Simulation summary

crystal  space group  system  experiment  functional  remark  result
MnFe3Al4  P4/mmm  -  -  r²SCAN  -  maximum local magnetic moment 3.08 μB; spontaneous magnetization 0.00 T; magnitude of the spin polarisation P at the Fermi energy 0.00 %; energy by which FM order is favored over the best competing order -94 meV per magnetic atom
Pb3GeTe4(100) slab  Pm-3m, no. 221  -  -  HSE06, as a correction to r²SCAN+rVV10  from the mean of two faces 0.6 eV apart; the crystal distorts in a learned potential  ionisation potential at the HSE06 level 4.45 eV; electron affinity (EA) from the HSE06 hybrid functional 3.86 eV
Ba8SrAu4ZrO16  P1  -  -  r²SCAN  -  magnetization M 0.00 μB/atom
hexagonal Sb2Te  P-3m1, no. 164  -  -  r²SCAN+D4  -  volume 32.0 Å³ per atom
Hf3ScN4  C2/m, no. 12  neutral N vacancy  -  r²SCAN  -  ΔM_tot per vacancy 0.00 μB
V5GeSi2  I4/mcm, no. 140  -  -  r²SCAN  -  magnetization M 0.00 μB/atom
V2Zn4O9  P21, no. 4  -  volume = 12.17 Å³/atom (diffraction)  HSE06  -  volume 12.2 Å³ per atom
ordered Cd0.75Zn0.25Te  I-42m, no. 121  -  -  r²SCAN+rVV10  -  crystallographic density Dx 5.73 g/cc; ΔE vs. competing phases 4 meV/atom; cohesive energy Ec 2.46 eV per atom
ordered K0.25Na0.75Li3SiO4(001) slab  I4/m, no. 87  another termination  -  r²SCAN  -  surface energy per unit area 2.81 J/m2
Ga2Ge2O7  C2/c, no. 15  -  -  r²SCAN  -  crystallographic density Dx 4.96 g/cc; ΔE vs. competing phases 44 meV/atom; cohesive energy Ec 4.89 eV per atom
AlCdCuS3  C2221, no. 20  -  -  a search for surface states (r²SCAN)  may differ on a face or cut of like energy  theoretical energy range of the band gap covered by surface states 0.00 eV; theoretical intrusion of filled surface bands into the bulk gap 0.00 eV; theoretical extent of unoccupied surface states into the band gap 0.00 eV
ScSi2 (scandium disilicide)  I41/amd, no. 141  -  -  r²SCAN  -  magnetization M 0.00 μB/atom